Computed values

[SCAN+rVV10] Sr2SnO4 [Cmce], Ti substituting for Sr (Ti_Sr), 1 in 8: theoretical widest gap near the Fermi level = 2.223 eV, theoretical gap between filled and empty levels = 2.223 eV [measured: undoped Sr2SnO4 (Cmce): optical gap 4.6 eV (roughly, at an unstated temperature, by optical absorption)]
[GW (G₀W₀@PBEsol)] ordered Mg0.4Cd0.6Te [Cm], neutral Te monovacancy (V_Te) (site 2 of 5), 30-atom cell: theoretical widest gap near the Fermi level = 2.275 eV, theoretical gap between filled and empty levels = 2.275 eV [measured: Mg0.4Cd0.6Te (alloy, F-43m): band gap 2.35 eV (film, 5 K)]
[HSE06] ScIn2N3 [Immm], Cd substituting for In (Cd_In), 1 in 10: theoretical widest gap near the Fermi level = 1.839 eV, theoretical gap between filled and empty levels = 0.000 eV
[HSE06] palmierite-type Ba3Nb2O8 [R-3m], Sb substituting for Nb (Sb_Nb), 1 in 4: theoretical widest gap near the Fermi level = 5.327 eV, theoretical gap between filled and empty levels = 5.327 eV
[HSE06] Li2MgTiO4 [I-4m2], neutral O monovacancy (V_O) (6-fold site), 40-atom cell: theoretical widest gap near the Fermi level = 2.543 eV, theoretical gap between filled and empty levels = 0.000 eV, net spin moment of the cell = 2 μB, largest spin moment on one atom = 0.268 μB
[B3LYP] Cd2HgZn3Se6 [P3m1]: theoretical widest gap near the Fermi level = 1.400 eV, theoretical gap between filled and empty levels = 1.400 eV
[r²SCAN] trirutile Ta2VO6, P substituting for O (P_O) (site 2 of 2), 1 in 24 (remark: not the ground state): theoretical widest gap near the Fermi level = 0.584 eV, theoretical gap between filled and empty levels = 0.000 eV
[HSE06] Cd4Zn3SeS6 [C2], close pair: theoretical widest gap near the Fermi level = 2.238 eV, theoretical gap between filled and empty levels = 2.238 eV, interaction energy of the pair (negative for attraction) = -0.014 eV
[evGW0@r2SCAN] SrCaTi2O6 [I-42m]: theoretical widest gap near the Fermi level = 3.744 eV, theoretical gap between filled and empty levels = 3.744 eV
[DD-r2SCANH] zircon-type LuVO4 [I4_1/amd]: theoretical widest gap near the Fermi level = 5.455 eV, theoretical gap between filled and empty levels = 5.455 eV [measured: optical gap 3.76 eV (at an unstated temperature, by optical absorption, on a single crystal)]
[SOGGA11-X] Ca2AgZn2P3 [P63/mmc], neutral P-on-Ag antisite, 48-atom cell: theoretical widest gap near the Fermi level = 1.707 eV, theoretical gap between filled and empty levels = 1.707 eV
[HSE06] In6P5As [Pm]: theoretical widest gap near the Fermi level = 1.182 eV, theoretical gap between filled and empty levels = 1.182 eV
[DD-RSH-CAM] RbCdInCl6 [P312]: theoretical widest gap near the Fermi level = 7.308 eV, theoretical gap between filled and empty levels = 7.308 eV
[HSE06] ordered In0.4Ga0.6P0.2As0.8 [Cm], neutral In monovacancy (V_In), 30-atom cell: theoretical widest gap near the Fermi level = 0.664 eV, theoretical gap between filled and empty levels = 0.000 eV
[HSE06] ordered AlP0.375As0.25Sb0.375 [Cm], Si substituting for As (Si_As) (site 1 of 2), 1 in 4: theoretical widest gap near the Fermi level = 1.111 eV, theoretical gap between filled and empty levels = 0.000 eV
[HSE06] ZnGePAs [Cc], S substituting for P, 1 in 8: theoretical widest gap near the Fermi level = 1.185 eV, theoretical gap between filled and empty levels = 0.000 eV
[CAM-B3LYP] Rb2OsF2Br4 [C2/m]: theoretical widest gap near the Fermi level = 5.342 eV, theoretical gap between filled and empty levels = 5.342 eV, largest spin moment on one atom = 1.714 μB
[DD-r2SCANH] Sn6GeO8 [P6_3mc]: theoretical widest gap near the Fermi level = 3.334 eV, theoretical gap between filled and empty levels = 3.334 eV
[mBEEF] Li4SeO5 [C2/c], S substituting for Se, 1 in 4: theoretical widest gap near the Fermi level = 3.218 eV, theoretical gap between filled and empty levels = 3.218 eV
[TASK] Zn3SSe2 [P3m1], Br substituting for S (Br_S) (site 2 of 2), 1 in 8: theoretical widest gap near the Fermi level = 2.801 eV, theoretical gap between filled and empty levels = 0.000 eV
[LDA] Rb2Cd2OSe2 [C2/m], P substituting for Se, 1 in 8: theoretical widest gap near the Fermi level = 0.782 eV, theoretical gap between filled and empty levels = 0.000 eV
[HSE06] YLu2TaO7 [Cmcm], Hf substituting for Lu, 1 in 8: theoretical widest gap near the Fermi level = 2.866 eV, theoretical gap between filled and empty levels = 1.696 eV, net spin moment of the cell = 1 μB, largest spin moment on one atom = 0.153 μB
[HSE06] Al2NP [Cm], Ge substituting for P (site 1 of 2), 1 in 8 (remark: doubtful: a missing or small moment may come from starting with too little spin, or none): theoretical widest gap near the Fermi level = 0.696 eV, net spin moment of the cell = 0.000 μB, largest spin moment on one atom = 0.000 μB
[N12-SX] In2GaAl3P6 [C2], neutral P vacancy (next to 2 Al and 2 In), 36-atom cell (remark: doubtful: a hybrid seldom loses a moment, so this one has probably kept a false state from its start): theoretical widest gap near the Fermi level = 1.416 eV, theoretical gap between filled and empty levels = 0.000 eV, net spin moment of the cell = 0.000 μB, largest spin moment on one atom = 0.000 μB
[HSE06] WO3 [P6_3/mcm], S substituting for O (S_O) (next to 1 W), 1 in 18: theoretical widest gap near the Fermi level = 2.046 eV, theoretical gap between filled and empty levels = 2.046 eV [measured: undoped WO3 (γ, monoclinic I): band gap 2.6 eV (298 K)]
[HSE06] ordered In0.25Al0.75As0.25Sb0.75 [Pm], Ge substituting for Sb (Ge_Sb) (next to 2 Al and 2 In), 1 in 12: theoretical widest gap near the Fermi level = 0.630 eV, theoretical gap between filled and empty levels = 0.000 eV
[HSE06] Mg4AlNbO8 [F-43m], neutral Al monovacancy (V_Al), 56-atom cell: theoretical widest gap near the Fermi level = 2.601 eV, theoretical gap between filled and empty levels = 1.028 eV, net spin moment of the cell = 3 μB, largest spin moment on one atom = 0.565 μB
[HSE06] Sc2GaAl2N5 [R3m], Cd substituting for Al (site 2 of 2), 1 in 8: theoretical widest gap near the Fermi level = 1.911 eV, theoretical gap between filled and empty levels = 0.000 eV, net spin moment of the cell = 1 μB, largest spin moment on one atom = 0.106 μB
[DSH] Na2AgTlF6 [R3], neutral Tl monovacancy (V_Tl), 40-atom cell: theoretical widest gap near the Fermi level = 5.653 eV, theoretical gap between filled and empty levels = 5.653 eV, net spin moment of the cell = 3 μB, largest spin moment on one atom = 0.718 μB
[HSE06] Ga4Al3P4As3 [Imm2]: theoretical widest gap near the Fermi level = 1.841 eV, theoretical gap between filled and empty levels = 1.841 eV
[HSEsol] MgSn3Zn2O6 [Cm]: theoretical widest gap near the Fermi level = 2.754 eV, theoretical gap between filled and empty levels = 2.754 eV
[HSE06] In2GaP2Sb [I-4m2], Zn substituting for In (Zn_In), 1 in 10: theoretical widest gap near the Fermi level = 0.624 eV, theoretical gap between filled and empty levels = 0.000 eV